GeTeO₄ (#65) by PBE0@PBE → calculated band gap 2.05 eV
face-centered cubic gold by BLYP → mean atomic volume 19.4 Å³ per atom [lab value: volume = 16.88 Å³/atom (293 K, diffraction)]
PtCoNi₂Si₈ (#99) by GGA-PBE → density 5.931 g/cm³, average nearest-neighbor distance 2.352 angstrom, unit-cell parameter a 3.861 angstrom, unit-cell edge length c 11.20 angstrom, ⟨dNN⟩ (Pt site, 8-fold coordination) 2.501 angstrom
Ca2Ni7ZnP3 (I-4m2) by GGA-PBE → E_form -0.64 eV per atom
Si (elemental silicon), nanosheet by RPBE (remark: without LO-TO splitting) → ω_max(Γ) 578 cm-1
InHgB₂C₂ (#164) by DFT-LDA → electronic density of states near the Fermi level (within about 0.2 eV) 0.336 states/eV per atom
GaN (P-6m2) by GW (G0W0 from PBE) → calculated band gap 2.08 eV [lab value: GaN (phase not stated): band gap = 3.5 eV (direct, at low temperature)]
Al₃P₂N (#36) by PET-OMAD-S (machine-learned potential) → B0 110 GPa
V5HfCN5 (P3m1) by PET-OMAD-S (machine-learned potential) → shear modulus (VRH average) 153.0 GPa, modulus of elasticity (Hill average) 390.2 GPa, elastic modulus C11 475.9 GPa, elastic modulus C12 204.5 GPa, elastic modulus C13 190.6 GPa, elastic modulus C33 481.8 GPa
LiFeS₂ (#12), under biaxial strain of +1.5% in the (001) plane by GGA-PBEsol → maximum atom-resolved spin moment 0.914 μ_B, strain energy 3.924 meV/atom, direction-averaged in-plane stress σip (positive for tension) 3.176 GPa
YCd₄PO₄ (#123), under biaxial strain of +2.4% in the (001) plane, other dimensions fixed by DFT-LDA → strain energy 14.86 meV/atom, direction-averaged in-plane stress σip (positive for tension) 6.023 GPa
Ga2Al2PSb3 (Pm), +2.25% biaxial strain in the (001) plane by GGA-PBEsol → distance from gallium to the furthest atom in its first coordination sphere 2.716 angstrom, (001) out-of-plane strain -1.467 %
Na₂Si₂O₅ (disodium disilicate) (#37) by GGA-PBE (remark: doubtful) → directionally averaged hole effective mass (harmonic mean) 3.967 m_e
AlSc₂N₃ (#71) by GGA-PBE → shear modulus (VRH average) 147.5 GPa, modulus of elasticity (Hill average) 357.9 GPa
hcp potassium metal (#194) by GGA-PBEsol → mean atomic volume 70.9 Å³ per atom [lab value: K (Im-3m): volume = 75.62 Å³/atom (diffraction)]
Zr2N2ClBr (Pmm2) by PBE+D3(BJ) → mean atomic volume 20.5 Å³ per atom
Ge₅SiN₈ (#166), under biaxial strain of +0.75% in the (11-20) plane by GGA-PBE → mean atomic volume 10.1 Å³ per atom
WMo (#38), ε = +1.5% along [010], all other strain components zero by GGA-PBEsol → average nearest-neighbor distance 2.731 angstrom, minimum distance from W to its nearest neighbors 2.729 angstrom, distance from tungsten to the furthest atom in its first coordination sphere 2.739 angstrom
NaInO₂ (sodium indate) (#166) by GGA-PBE → unit-cell parameter a 3.286 angstrom, unit-cell edge length c 16.61 angstrom, density 5.448 g/cm³, average nearest-neighbor distance 2.295 angstrom, minimum distance from O to its nearest neighbors 2.237 angstrom, distance from oxygen to the furthest atom in its first coordination sphere 2.471 angstrom [lab value: a = 3.235 Å (rhombohedral delafossite, hexagonal setting)]
TaNb₄CN₄ (#38), at 4 GPa by r²SCAN → unit-cell parameter a 2.862 angstrom, lattice parameter b 2.958 angstrom, unit-cell edge length c 25.60 angstrom, density 9.509 g/cm³, average nearest-neighbor distance 2.217 angstrom, minimum distance from N to its nearest neighbors 2.189 angstrom
AuGaSe₂ (#156) by PET-MAD-S 1.6 (machine-learned potential) → frequency of the lowest Γ-point optical mode (negative values denote imaginary frequencies) 29.55 cm-1
CaMnOS (#47) by GGA-PBE → magnetization M 0.97 Bohr magnetons per atom
InGaP2 (P3m1), at 6 GPa by GW (G0W0 from PBE) → calculated band gap 1.61 eV [lab value: InGaP2 (phase not stated) at ambient pressure: band gap = 1.86 eV (lattice-matched to GaAs; varies with ordering)]
quartz-type gallium orthophosphate by GGA-PBE → mean atomic volume 13.6 Å³ per atom [lab value: volume = 12.60 Å³/atom (173 K, diffraction)]
WMo₃Te₈ (#187) by GGA-PBE → calculated minimum direct band gap 0.934 eV
WC-type hafnium mononitride by r²SCAN → DOS at EF 0.868 states/eV per atom, total energy with respect to the P63/mmc structure 389.0 meV/atom
MoPt₂Ni₂Si₄ (#156), constrained to the CoPt₂Ni₂Si₄ lattice by GGA-PBE → electronic density of states near the Fermi level (within about 0.2 eV) 0.625 states/eV per atom
AlNbO₄ (aluminium niobate) (#30), under biaxial strain of -0.75% in the (100) plane by GGA-PBEsol → mean atomic volume 10.0 Å³ per atom
Pb₄SnS₄Se (#160), under biaxial strain of -2.4% in the (11-20) plane by SevenNet-l3i5 (machine-learned potential) → strain energy 8.799 meV/atom, direction-averaged in-plane stress σip (positive for tension) -2.221 GPa
cubic perovskite rubidium trifluorozincate (#221), under biaxial strain of +1.5% in the (111) plane by GGA-PBE (remark: doubtful) → directionally averaged hole effective mass (harmonic mean) 1.176 m_e
ThCr2Si2-type LaCo₂P₂, spins antiparallel between neighbouring (100) planes by GGA-PBEsol (remark: doubtful) → magnetization M 0.00 Bohr magnetons per atom [lab value: LaCo2P2 (I4/mmm): saturation moment per atom = 0.16 μB]
PdPt₂Ni (#47), uniaxial strain ε = -3.6% along [010] by GGA-PBE → magnetization M 0.40 Bohr magnetons per atom